First-principles data

Crystal & Symmetry & Case & experiment & Functional & Remark & Result \\
\hline
trigonal GePbSi$_{4}$ & P3m1 & (11$\bar{2}$0) face, 4.1 Å slab & - & DFT (PBE) & - & density of states within about 0.2 eV of the Fermi energy 0.531 states/eV per atom \\
orthorhombic Hg$_{2}$O$_{4}$Si & Fddd & - & - & mBJ & - & theoretical widest band gap in the vicinity of the Fermi level 2.524 eV; theoretical occupied-unoccupied gap 2.524 eV \\
orthorhombic WRuIr$_{2}$O$_{8}$ (tungsten ruthenium iridium oxide) & Cmmm & - & - & LAK & - & density of states within about 0.4 eV of the Fermi energy 0.287 states/eV per atom \\
monoclinic O$_{7}$P$_{2}$V & P2$_{1}$ & - & - & WC & doubtful: it includes the strain energy of another functional's geometry & formation energy -2.16 eV/atom \\
trigonal ordered AlSe$_{0.5}$S$_{0.5}$ & P3m1 & $\mathrm{Br_{S}}$ defect (site 2 of 4), on 1 of 12 sublattice sites & - & PBE+D3(BJ) & - & theoretical widest band gap in the vicinity of the Fermi level 0.907 eV; theoretical occupied-unoccupied gap 0.000 eV \\
Zn2SeS & P-4m2 & neutral S-on-Se antisite, 32-atom cell, from the pure elements & - & DFT-LDA & - & formation enthalpy -0.53 eV \\
orthorhombic ordered In$_{0.25}$Ga$_{0.75}$P$_{0.25}$As$_{0.5}$Sb$_{0.25}$ & Pmm2 & - & - & MACE-MPA-0 (machine-learned potential) & - & Hill-averaged shear modulus G$_{H}$ 28.55 GPa; Young's modulus (Voigt–Reuss–Hill average) 73.55 GPa; Γ-point frequency of the computational cell's topmost phonon branch 324.5 cm⁻¹; ΔH$_{mix}$ relative to In$_{4}$PAs$_{2}$Sb (Pmm2) and Ga$_{4}$PAs$_{2}$Sb (Pmm2) 1.952 meV atom⁻¹; Poisson's ratio ν$_{H}$ in the Hill approximation 0.288; calculated Vickers hardness (empirical relation) 4.311 GPa \\
rhombohedral BInP$_{2}$ & R3m & (11$\bar{2}$0) face, 3.6 Å slab & - & DFT (PBE) & - & ionisation energy 5.45 eV \\
In6Ga6P9Sb2As & Pm & - & - & DFT (PBEsol) & - & ΔH$_{mix}$ relative to In$_{2}$Ga$_{2}$P$_{3}$As (Pmm2) and In$_{2}$Ga$_{2}$P$_{3}$Sb (Pmm2) 2.716 meV atom⁻¹ \\
monoclinic ordered Hf$_{0.5}$Ti$_{0.5}$GeTe$_{4}$ & Cm & - & - & r2SCAN+rVV10 & doubtful: it includes the strain energy of another functional's geometry & formation energy -0.47 eV/atom \\
InGaAs2 & R3m & neutral In-on-Ga antisite (site 1 of 2), 32-atom cell, from the pure elements & - & MACE-MPA-0 (machine-learned potential) & - & formation enthalpy 0.17 eV \\
PtNiSi2 & Pmn21 & - & - & r2SCAN meta-GGA & - & density of states within about 0.2 eV of the Fermi energy 0.270 states/eV per atom \\
monoclinic ordered Hf$_{0.5}$Ti$_{0.5}$Ge$_{0.5}$Si$_{1.5}$ & C2 & (100) face, 8.6 Å slab & - & r2SCAN meta-GGA & - & γ$_{surf}$ 1.65 J m-2 \\
Al$_{3}$In$_{2}$GaSe$_{6}$ (aluminum indium gallium selenide) & - & isolated sheet & - & DFT (PBE) & - & mean distance to the closest neighbouring atom 2.486 Å; z$_{max}$ − z$_{min}$ of the atomic positions 5.046 Å; unit-cell parameter a 6.723 Å; avg. distance from In to its 4 NNs 2.709 Å; avg. distance from Al to its 4 NNs 2.493 Å \\
4Hb-Se$_{2}$Ta & - & isolated sheet, 1 layer thick & - & r2SCAN meta-GGA & - & vacuum work function 4.74 eV \\
orthorhombic ordered Sb$_{2}$S$_{1.5}$Se$_{1.5}$ & Pmn2$_{1}$ & isolated sheet, number of layers: 2 & - & PBE+D3(BJ) & - & electron affinity χ 4.26 eV \\
GaNO4 & I-4 & Ge substituting for Ga, 1 in 4 & - & HSE06@PBE & doubtful & theoretical widest band gap in the vicinity of the Fermi level 2.900 eV \\
rock-salt OSr & Fm$\bar{3}$m & (001) face, 7.7 Å slab & OSr (Fm-3m): electron affinity = 1 eV & HSE06@PBE & - & electron affinity χ 1.09 eV \\
zinc-blende Si$_{0.5}$Ge$_{0.5}$ & - & (110) face, film thickness: 15.7 Å, termination: H & - & HSE06@PBE & - & ionisation energy 4.72 eV \\
monoclinic GaInO$_{3}$ & - & (100) face, 6.5 Å slab & - & PBEsol+D3(BJ) & - & electron affinity χ 5.03 eV \\
tetragonal PbSnTe$_{2}$ (lead tin telluride) & P4/mmm & (110) face, 12.7 Å slab & - & DFT-LDA & - & theoretical minimum direct energy gap 0.717 eV \\
PdCoOSe & R3m & (11-20) surface, 7.9 Å film & - & DFT (PBE) & - & vacuum work function 4.97 eV \\
K3NaTeSeO6 & P3 & - & - & SevenNet-l3i5 (machine-learned potential) & - & formation energy -1.49 eV/atom \\
chalcopyrite CuAlS2 & I-42d & - & volume = 18.38 Å³/atom (diffraction) & PET-OMAD-S+D3(BJ) (machine-learned potential) & - & V/N 17.5 Å³/atom \\